Computed values

At the r²SCAN level, TiGa2Al2 (I4/mmm) shows a mean atomic volume of 16.1 Å³/atom.
At the r²SCAN level, RhPO4 (Pnma) shows a mean atomic volume of 10.6 Å³/atom.
At the r2SCANh level, calcium gallium tin arsenide (CaGa₂₅SnAs₂₇) (R3m) shows a mean atomic volume of 23.2 Å³/atom.
At the r²SCAN level, Si2BP (I-42d) shows a mean atomic volume of 15.2 Å³/atom.
According to r²SCAN, silver bismuth oxide (AgBi₂O₆) (C2/m) has a mean atomic volume of 14.1 Å³/atom.
According to r²SCAN, Ag₄TeO₅ (C2/c) has a mean atomic volume of 13.7 Å³/atom.
According to HSE06, radium molybdenum oxide (RaMo₆O₁₂) (I4/m) has a mean atomic volume of 12.1 Å³/atom.
At the r2SCAN+rVV10 level, Y3Ge5Br (Pmmn) shows a mean atomic volume of 21.9 Å³/atom.
At the r²SCAN level, cesium lanthanum gold telluride (Cs₂La₆Au₃Te₁₂) (Cmcm) shows a mean atomic volume of 38.5 Å³/atom.
According to r²SCAN, the Co-Zn compound Co₃Zn₄ (I4/mmm) has a mean atomic volume of 12.4 Å³/atom.
According to HSE06, copper rhenium oxide (Cu₂ReO₅) (C2/m) has a mean atomic volume of 14.7 Å³/atom.
According to r²SCAN, CaLuYO4 (Pnma) has a mean atomic volume of 13.5 Å³/atom.
According to revTPSS, the Rh-Nb-Al compound Rh₂NbAl (I4/mmm) has a mean atomic volume of 14.6 Å³/atom.
According to r²SCAN, molybdenum germanide (MoGe₂) (P6₂22) has a mean atomic volume of 15.0 Å³/atom. In experiments on MoGe2 (Pnma), the volume is 15.65 Å³/atom (diffraction).
At the rev-vdW-DF2 level, cadmium tin oxide (CdSn₂₃O₃₆) (P1) shows a mean atomic volume of 17.2 Å³/atom.
According to r²SCAN, Ni₉GeIr₄Te₂₅ (P3) has a mean atomic volume of 24.2 Å³/atom.